First-principles data

Y3Hg2Al7 (R-3m) by r2SCAN meta-GGA => formation enthalpy -0.4 eV per atom
Zr2InGe (P4/mmm, No. 123) by PET-OMat-S (machine-learned potential) => formation enthalpy -0.4 eV per atom
Ta4C3P (R-3m, No. 166) by DFT-LDA => formation enthalpy -0.7 eV per atom
As4Se2S3 (C2/c, No. 15) by DFT-LDA => formation enthalpy -0.1 eV per atom
LuGa3 (I4/mmm, No. 139) by r2SCAN-L (remark: doubtful: it includes the strain energy of another functional's geometry) => formation enthalpy -0.4 eV per atom [measured: LuGa3 (Pm-3m): formation enthalpy = -209 kJ/mol (high-temperature direct synthesis calorimetry)]
Co3Ni3Al5Ge (Cmm2, No. 35) by r2SCAN meta-GGA => formation enthalpy -0.6 eV per atom
Pb2SnCdTe4 (C2/m, No. 12) by r2SCAN meta-GGA (remark: doubtful: it includes the strain energy of another functional's geometry) => formation enthalpy -0.4 eV per atom
RuCo2PdNi4 (P-4m2) by optPBE-vdW (remark: doubtful: it includes the strain energy of another functional's geometry) => formation enthalpy 0.1 eV per atom